HISS run on Zr₃Ni₂Ga in P4/mmm finished: atomic volume = 17.0 A^3/atom
GGA-PBEsol run on CaSc₂SnO₆ in R3 finished: atomic volume = 12.3 A^3/atom
r²SCAN run on t-ZrO₂, uniaxial strain ∥ [001]: -2% finished: atomic volume = 11.1 A^3/atom [measured: unstrained ZrO2 (P42/nmc): volume = 11.16 Å³/atom (diffraction)]
optPBE-vdW run on Ga₄Al₂AsP₅ in Cm finished: atomic volume = 21.5 A^3/atom
DFT-LDA run on sulvanite-type Cu3VTe4 in P-43m finished: atomic volume = 23.4 A^3/atom
r²SCAN run on AgHgPS₄ in Pc finished: atomic volume = 22.3 A^3/atom
HISS run on Y₆C₃SeS₂ in C2/m finished: atomic volume = 19.3 A^3/atom
r²SCAN run on Pt2Cu2Al in I4/mmm finished: atomic volume = 13.3 A^3/atom
r²SCAN run on Nb₂Sn in Fmmm finished: atomic volume = 19.1 A^3/atom
PET-MAD-S 1.6 (machine-learned potential) run on CaGeTe2 in P1 finished: atomic volume = 30.8 A^3/atom
r²SCAN run on ordered Mg₀.₅Hg₀.₅S in P3m1, uniaxial strain ∥ [11̄00]: +1.5% finished: atomic volume = 24.5 A^3/atom
MACE-MPA-0 (machine-learned potential) run on Ag₂CdZrO₄ in I4̄ finished: atomic volume = 17.3 A^3/atom
MACE-MPA-0 (machine-learned potential) run on CuPt in Pmma finished: atomic volume = 13.8 A^3/atom
r²SCAN run on L12 NbRu₃ in Pm3̄m finished: atomic volume = 14.5 A^3/atom
GGA-PBEsol run on orthorhombic PdSi, uniaxial strain ∥ [001]: -3.6% finished: atomic volume = 14.4 A^3/atom [measured: unstrained PdSi (Pnma): volume = 14.65 Å³/atom (diffraction)]
PET-OMat-S (machine-learned potential) run on Ir₄Ni in R3̄m, biaxially strained by -2% in the (0001) plane finished: atomic volume = 13.5 A^3/atom